PBE+D3(BJ) run on Ag5 Cu1 In2 [Pm, No. 6] finished: DOS within ~0.2 eV of EF = 0.318 states/eV per atom
LDA run on β-AuCd, -0.5% biaxial strain in the (110) plane finished: V/N = 17.6 Å³/atom; vs expt.: unstrained AuCd (Pm-3m): volume 18.30 Å³/atom (diffraction)
PET-MAD-S 1.6 (machine-learned potential) run on Ti2InC MAX phase, +1.5% uniaxial strain along [11-20] finished: V/N = 15.1 Å³/atom
PET-OMat-S (machine-learned potential) run on Mn3 Pd1 [Pmm2, No. 25] finished: K0 = 84 GPa